Computed values

Formula & Space group & System & Method & Remark & Result & measured \\
\hline
TaO(PO4) & Pnma & - & r2SCAN meta-GGA & - & E$_{form}$ -2.81 eV/atom & - \\
LaNaSe$_2$ & No. 12 & arsenic atom occupying a selenium lattice site & r²SCAN, against HSE06's band edges & - & acceptor energy level E$_A$ measured from the top of the valence band 0.47 eV; deepest defect level measured from the nearest band edge 0.47 eV & - \\
B$_2$Ge$_2$O$_8$Sr & No. 62 & - & r2SCAN meta-GGA & - & theoretical density 4.12 g/cc; decomposition energy (negative if stable) 6 meV/atom; energy of cohesion 5.85 eV/atom & - \\
Br$_4$Rb$_2$Si(1 0 $\bar{1}$) surface & No. 11 & another cut & r2SCAN meta-GGA & - & surface energy γ 0.10 J/m² & - \\
GeLiN$_3$Si & No. 9 & - & r²SCAN+rVV10 & - & theoretical density 4.03 g/cc; energy of cohesion 5.09 eV/atom & - \\
B$_6$Nb$_2$Ti & No. 166 & - & r2SCAN meta-GGA & - & volume per atom 9.0 Å^3/atom & - \\
As$_6$Ge$_4$O$_{25}$Sn & No. 148 & - & r²SCAN+rVV10 & - & electron band mass 0.47 m0 & - \\
Ca24Sn3XeO32 & P4/mmm & (110) surface & r2SCAN meta-GGA & - & surface energy γ 1.38 J/m² & - \\
O$_7$PbTi$_3$ & No. 11 & - & r2SCAN meta-GGA & - & ε$_{elec}$ from r2SCAN 5.94 & - \\
CuO$_3$Ta(10$\bar{1}$4) surface & No. 167 & - & r²SCAN+U+rVV10 & - & surface energy γ 1.32 J/m² & - \\
Ag$_2$GeLi$_2$O$_8$SiZn$_2$ & No. 1 & - & HSE06 hybrid DFT & - & computed energy gap 2.79 eV & - \\
N$_6$V$_7$ & No. 148 & - & r2SCAN meta-GGA & - & volume per atom 9.0 Å^3/atom & - \\
GeHg$_{10}$S$_8$Se$_4$Tc(0 1 0) surface & No. 1 & - & r²SCAN+rVV10 & perhaps lowered by a distortion & surface energy γ 0.33 J/m² & - \\
B$_3$Bi$_2$Br$_3$(1 0 3) surface & No. 140 & - & r²SCAN+rVV10 & perhaps lowered by a distortion & surface energy γ 0.19 J/m² & - \\
B$_8$Cr$_3$NiO$_{24}$Ru$_4$ & No. 148 & - & r2SCAN meta-GGA & - & modulus of elasticity in shear 106 GPa; E-modulus 272 GPa & - \\
CuNi$_2$Pt$_9$ScZn$_3$ & No. 47 & - & r2SCAN meta-GGA & the magnetic order is undecided & net spin moment 0.00 Bohr magnetons per atom & - \\
Li6InN3 & Pnma & - & HSE06 hybrid DFT & - & computed min. direct gap 2.61 eV & - \\
ReSi$_4$V(1 0 0) surface & No. 11 & - & r2SCAN meta-GGA & - & surface energy γ 2.21 J/m² & - \\
PtY & No. 194 & - & DFT (PBEsol) & - & theoretical density 10.31 g/cc; decomposition energy (negative if stable) 72 meV/atom; D(E$_F$) 0.43 per eV per atom & - \\
In2AsP & Pna21 & - & the study of doping limits (r²SCAN, against HSE06's band edges) & - & n-type Fermi-level pinning position below the conduction band edge -1.04 eV; p-type dopability limit above the valence band edge -0.55 eV & - \\
O$_5$Pb$_2$U & No. 71 & - & HSE06+D3 & - & computed fundamental gap including spin–orbit effects 2.96 eV & - \\
C$_3$Sc$_4$(1 0 0) surface & No. 220 & - & r²SCAN+rVV10 & - & WF 2.67 eV & - \\
Cl$_4$SSc$_4$Se$_3$ & No. 156 & - & r²SCAN+D4 & - & theoretical density 3.30 g/cc & - \\
MnRhSc$_2$(3 1 1) surface & No. 225 & - & r2SCAN meta-GGA & - & surface energy γ 1.44 J/m² & - \\
Se$_3$Sn$_2$ & No. 62 & - & r²SCAN+rVV10 & - & net spin moment 0.00 Bohr magnetons per atom & - \\
Hf3BiSe & P4/nmm & (001) surface & rev-vdW-DF2 & - & WF 4.51 eV & - \\
Hf$_7$O$_{16}$Pd(2 2 1) surface & No. 15 & - & r2SCAN meta-GGA & - & surface energy γ 1.44 J/m² & - \\
La4Hf3O12 & P-1 & - & HSE06 hybrid DFT & - & net spin moment 0.00 Bohr magnetons per atom & - \\
Hf4ReZn3 & Pmmm & - & DFT (PBEsol) & - & E$_{form}$ -0.29 eV/atom & - \\
CuNSTh & No. 166 & element: Cu, temperature: 600, vacancies: 0 & PET-MAD corrected by r²SCAN, by classical dynamics & - & logarithm of the copper tracer diffusion coefficient D* (or its upper limit) in the pristine crystal at 600 K -7.72 log₁₀ of cm²/s; log₁₀ Cu-ion conductivity (or upper bound) of the defect-free crystal at 600 K from MD with a DFT-corrected potential -2.89 S/cm; E$_a$ for Cu diffusion (perfect lattice, DFT-corrected MLIP-MD) 0.64 eV & - \\
Cu$_3$PSe$_4$ & No. 121 & - & HSE06+D3 & - & volume per atom 19.8 Å^3/atom & Cu3PSe4 (Pmn21): volume 20.45 Å³/atom (diffraction) \\
Dy$_2$Mn$_3$O$_{14}$Sb$_3$ & No. 12 & - & r²SCAN+U & - & E$_{form}$ -2.35 eV/atom & - \\